Computed values

Mg2Cd2SeTe3 in P3m1 / SevenNet-l3i5 (machine-learned potential) / formation energy: -0.73 eV/atom
ZnMgBa2As4 in I-4m2 / r²SCAN / formation energy: -0.92 eV/atom
KB3S5 in P1 / r²SCAN-L (remark: doubtful: it includes the strain energy of another functional's geometry) / formation energy: -0.75 eV/atom
Mo5W2Ta in P42/mmc / HSE (remark: doubtful: it includes the strain energy of another functional's geometry) / formation energy: -0.08 eV/atom
Ge4Sb2S7 in R-3m / r²SCAN+rVV10 / density: 4.553 g/cm³ / mean distance to the nearest neighbour: 2.670 Å / lattice constant a: 3.833 Å / lattice constant c: 65.22 Å / mean distance from the S site to its first shell of neighbours: 2.717 Å
ScYSe2O6F2 in Pm, -0.8% biaxial strain in the (010) plane / HSE06+BSE / binding energy of the lowest direct exciton: 1.171 eV / energy of the lowest bright exciton: 3.995 eV / refractive index at 589 nm with excitons: 1.920
SrO2 (strontium dioxide) in C2/c / GGA-PBEsol / volume: 14.8 Å³/atom; vs experiment: SrO2 (I4/mmm): volume 13.76 Å³/atom (diffraction)
CH6F6N3As in R-3m / HSE06+D3 / calculated smallest direct gap: 5.309 eV
LiSc2Mg2 in I4/mmm / GGA-PBEsol / formation energy: 0.07 eV/atom
CdAuCaGe2 in I-4m2 / r²SCAN / density of states within about 0.2 eV of the Fermi level: 0.198 states/eV per atom
LuMg2SbO6 in R3 / BEEF-vdW / hole mass (harmonic mean over directions): 2.753 m_e / shear modulus (Hill average): 82.05 GPa / Young's modulus (Hill average): 206.5 GPa / elastic constant C11: 263.6 GPa / elastic constant C12: 102.3 GPa
PNO2F6 in C2/m, -2% biaxial strain in the (001) plane / rev-vdW-DF2 / energy relative to the unstrained cell: 2.316 meV/atom / mean in-plane stress, positive in tension: -0.849 GPa
Co6HfTaTiSi6 in Fmm2 / r²SCAN+rVV10 (remark: doubtful: it includes the strain energy of another functional's geometry) / formation energy: -0.58 eV/atom
Zn4Fe5Si in P4/mmm / GGA-PBEsol / density: 8.065 g/cm³ / mean distance to the nearest neighbour: 2.493 Å / lattice constant a: 2.629 Å / lattice constant c: 16.95 Å / mean distance from the Zn site to its first shell of neighbours: 2.650 Å
GaKCs2F6 in Fm-3m, +2% uniaxial strain along [001] / r²SCAN / mean electron effective mass: 0.48 m_e
Pb2BaCs2Te4 in C2/m / MACE-MPA-0+D3(BJ) (machine-learned potential) / shear modulus (Hill average): 7.60 GPa / Young's modulus (Hill average): 19.33 GPa / Poisson's ratio (Hill average): 0.272 / longitudinal speed of sound in a polycrystal: 2.076 km/s / transverse speed of sound in a polycrystal: 1.162 km/s / elastic Debye temperature: 109.5 K
Cu2AgCo9 in P-1, P-1 order with 67% unlike pairs / GGA-PBEsol / density of states within about 0.4 eV of the Fermi level: 1.180 states/eV per atom / spin polarisation near the Fermi level: -72.37 % / highest zone-centre vibration of the computed cell: 281.1 cm⁻¹ / largest spin moment on one atom: 1.738 μB / energy relative to the C2/m order: 3.203 meV/atom
rock-salt NbC in Fm-3m, +1.12% shear strain between [110] and [001] / HISS / energy relative to the unstrained cell: 1.018 meV/atom / shear stress: 2.550 GPa
Ta5Mo in P-3m1 / EAM (force field) / lowest optical phonon at the zone centre (negative if imaginary): 94.91 cm⁻¹
CuCoO3 in C2/m / HSE / calculated band gap: 0.00 eV
VNiGe in I4/mmm / OFR2 (remark: doubtful: it includes the strain energy of another functional's geometry) / formation energy: -0.22 eV/atom
Mg2AlSbN4 in Pmn21 / SevenNet-l3i5+D3(BJ) (machine-learned potential) / volume: 12.5 Å³/atom
V2Mo3HfN6 in P3m1 / optB88-vdW / density of states within about 0.4 eV of the Fermi level: 0.450 states/eV per atom
BiSn4Au2Ni6Sb in P1 / PET-OMat-S (machine-learned potential) / volume: 18.0 Å³/atom
GaTaO4 in C2/m / r²SCAN / hole mass (harmonic mean over directions): 2.685 m_e
Sr2Pt3Ag4 in Fmmm / HSE / density of states within about 0.2 eV of the Fermi level: 0.258 states/eV per atom
CHP5O3 in Cc / TASK / mean electron effective mass: 0.80 m_e
C3H5N3O8 in Cmc21, at 4 GPa / MACE-MPA-0+D3(BJ) (machine-learned potential) / volume: 9.2 Å³/atom; vs experiment: C3H5N3O8 (Cmc21) at ambient pressure: volume 10.48 Å³/atom (293 K, diffraction)
Sn4PtNiFe2V4 in I-4 / GGA-PBEsol (remark: without LO-TO splitting) / highest zone-center phonon frequency: 286 cm-1
In4AsSb3 in Pc / WC (remark: doubtful: it includes the strain energy of another functional's geometry) / energy relative to the Pmm2 order: 0.060 meV/atom
Co7Rh in Fm-3m / GGA-PBEsol / calculated band gap: 0.00 eV
Sn2Zn4SeTe5 in P3m1 / MACE-MPA-0 (machine-learned potential) (remark: without LO-TO splitting) / highest zone-center phonon frequency: 134 cm-1